At the vdW-DF2 level, orthorhombic intermetallic AuIn4 [Ccce] (+2% biaxial strain parallel to (010)) shows a volume of 32 Å³/atom.
According to MACE-MPA-0 (machine-learned potential), monoclinic intermetallic ScNbNi2 [Pm] has a volume of 15 Å³/atom.
At the r2SCAN+SOC level, TaP [I41md] shows a volume of 16 Å³/atom.
At the PBEsol level, cubic SrF2 [Fm-3m] (-1.2% biaxial strain in the (110) plane) shows a volume of 16 Å³/atom. Measurements on unstrained SrF2 (Fm-3m) find a volume of 15.54 Å³/atom (diffraction).